Computed values

Within PET-MAD-S 1.6 (machine-learned potential), AgHg<sub>2</sub>InS<sub>4</sub> (space group I-42m, #121) is found to have a min. optical phonon freq. at Γ (imag. as negative) of 18.77 cm^-1.
Within DD-r2SCANH, MgTiIrGa (space group F-43m, #216) (+2% uniaxial strain along [111], other dimensions held) is found to have a calculated direct band gap of 1.535 eV.
GaIn<sub>4</sub>P<sub>2</sub>As<sub>3</sub> (space group Imm2, #44) was studied in DFT (r2SCAN), where its min. optical phonon freq. at Γ (imag. as negative) equals 46.38 cm^-1.
Mn3CuN (space group P-4m2) (on the lattice of Mn3GaN) was studied in hybrid DFT (HSE06), where its calculated band gap equals 0.00 eV.
Within hybrid DFT (HSE06), TaNb (space group P2<sub>1</sub>/m, #11) is found to have an average volume per atom of 18.0 Å³ per atom.
Within r2SCAN-L, Cr4In (space group P-1) is found to have a density of electronic states g(E) within roughly 0.4 eV on either side of the Fermi level of 0.821 states/eV per atom.
Within r2SCAN+D3(BJ), HfZrS<sub>4</sub> (space group P2/m, #10) (-3% uniaxial strain along [010], other dimensions held) (remark: without LO-TO splitting) is found to have an ω<sub>max</sub>(Γ) of 358 cm^-1.
Within PET-OMat-S (machine-learned potential), YPt<sub>5</sub>Te (space group P4/mmm, #123) (remark: without LO-TO splitting) is found to have an ω<sub>max</sub>(Γ) of 202 cm^-1.
KCl (potassium chloride) (on the lattice of TlCl) was studied in PBE0, where its calculated band gap equals 7.19 eV. Measurements on unstrained KCl (NaCl structure, Fm-3m) find a band gap of 8.5 eV (approximate value).
GaAlSSe<sub>2</sub> (space group Cc, #9) (-4.5% biaxial strain in the (001) plane, other dimensions held) was studied in DFT-PBEsol, where its calculated band gap equals 1.92 eV.
Within DFT (r2SCAN), Ta<sub>4</sub>W (space group R-3m, #166) (-3% uniaxial strain along [11-20]) is found to have an average transverse strain of 1.129 %.
Hf3Nb3Pd2 (space group Immm) was studied in SCAN+rVV10, where its density of electronic states g(E) within roughly 0.4 eV on either side of the Fermi level equals 0.836 states/eV per atom.
Within DFT (r2SCAN), Al<sub>5</sub>As<sub>4</sub>Sb (space group I-4, #82) (+1.6% uniaxial strain along [001]) is found to have an average volume per atom of 24.2 Å³ per atom.
Within hybrid DFT (HSE06), Ti<sub>2</sub>Se (space group P6<sub>3</sub>/mmc, #194) (-3.6% biaxial strain in the (0001) plane) is found to have a density of electronic states g(E) within roughly 0.2 eV on either side of the Fermi level of 0.356 states/eV per atom, a strain-induced change in total energy of 32.90 meV/atom and an average of the two in-plane principal stresses (tension taken as positive) of -9.362 GPa.
Within hybrid DFT (HSE06), ScInN<sub>2</sub> (space group R-3m, #166) is found to have a calculated direct band gap of 3.642 eV.
Within DFT (r2SCAN), Sc<sub>4</sub>SiGe<sub>3</sub> (space group Cm, #8) is found to have a density of electronic states g(E) within roughly 0.4 eV on either side of the Fermi level of 0.476 states/eV per atom, a frequency of the highest optical mode at Γ in the computed cell of 334.7 cm^-1 and a mixing enthalpy with respect to Cmcm ScSi and Cmcm ScGe of 4.873 meV/atom.
Within DFT-PBEsol, Al<sub>4</sub>NP<sub>3</sub> (space group Amm2, #38) (remark: without LO-TO splitting) is found to have an ω<sub>max</sub>(Γ) of 555 cm^-1.
KCdP (space group P-6m2, #187) was studied in PET-OMAD-S (machine-learned potential), where its bulk modulus B equals 31 GPa.
Within PET-OMat-S (machine-learned potential), Mo<sub>3</sub>TiC<sub>2</sub>Ge<sub>2</sub> (space group P3m1, #156) is found to have a bulk modulus B of 200 GPa.
Nb2ZrC3 (space group Immm) was studied in hybrid DFT (HSE06), where its calculated band gap equals 0.00 eV.
Pb<sub>2</sub>ZnSe<sub>3</sub> (space group Cc, #9) was studied in hybrid DFT (HSE06), where its calculated band gap equals 1.35 eV.
Within SevenNet-l3i5 (machine-learned potential), TiNi<sub>2</sub>Pt<sub>2</sub> (space group C2/m, #12) is found to have a Hill shear modulus of 55.19 GPa, a Young's modulus E in the Hill approximation of 152.4 GPa, a frequency of the highest optical mode at Γ in the computed cell of 204.9 cm^-1, a mixing enthalpy with respect to I4/m TiNi<sub>4</sub> and I4/m TiPt<sub>4</sub> of -20.38 meV/atom, a VRH Poisson's ratio of 0.381 and a v<sub>L</sub> (polycrystal) of 4.617 km s⁻¹.
In<sub>3</sub>Ga<sub>3</sub>Se<sub>2</sub>STe<sub>3</sub> (space group P1, #1) was studied in rVV10, where its bulk modulus B equals 23 GPa.
KTlSeS (space group Ima2, #46) (+1.5% uniaxial strain along [010]) was studied in DFT-PBEsol, where its average volume per atom equals 27.3 Å³ per atom.
Within DFT-PBEsol, Sc<sub>2</sub>S (space group P4/nmm, #129) is found to have an E<sub>f</sub> of -1.33 eV atom⁻¹.
RaAu<sub>2</sub>Br<sub>6</sub> (space group Immm, #71) (on the lattice of RaAu2Cl6) was studied in hybrid DFT (HSE06), where its density of electronic states g(E) within roughly 0.2 eV on either side of the Fermi level equals 0.092 states/eV per atom.
Within r2SCAN+D3(BJ), CCl<sub>2</sub>F<sub>2</sub> (dichlorodifluoromethane) (space group Fdd2, #43) (remark: without LO-TO splitting) is found to have an ω<sub>max</sub>(Γ) of 1126 cm^-1.
Within DFT (LDA), rutile germanium dioxide (space group P4<sub>2</sub>/mnm, #136) (-1% biaxial strain in the (110) plane) is found to have an average volume per atom of 9.2 Å³ per atom. Measurements on unstrained GeO2 (P42/mnm) find a volume of 9.26 Å³/atom (diffraction).
Within HSE06+D3(BJ), HfTi<sub>2</sub>S<sub>6</sub> (space group P-31m, #162) (-1.5% biaxial strain in the (0001) plane) is found to have a calculated band gap of 0.63 eV.
IrCo<sub>3</sub>GeSi<sub>3</sub> (space group R3, #146) was studied in DFT-PBEsol, where its E<sub>f</sub> equals -0.59 eV atom⁻¹.
PbSiGe<sub>6</sub> (space group I-4, #82) (+3% biaxial strain in the (001) plane, other dimensions held) was studied in DFT-PBEsol, where its min. optical phonon freq. at Γ (imag. as negative) equals 58.67 cm^-1.
InAl<sub>3</sub>PSb<sub>3</sub> (space group R3m, #160) was studied in PET-OMat-S (machine-learned potential), where its average volume per atom equals 29.0 Å³ per atom.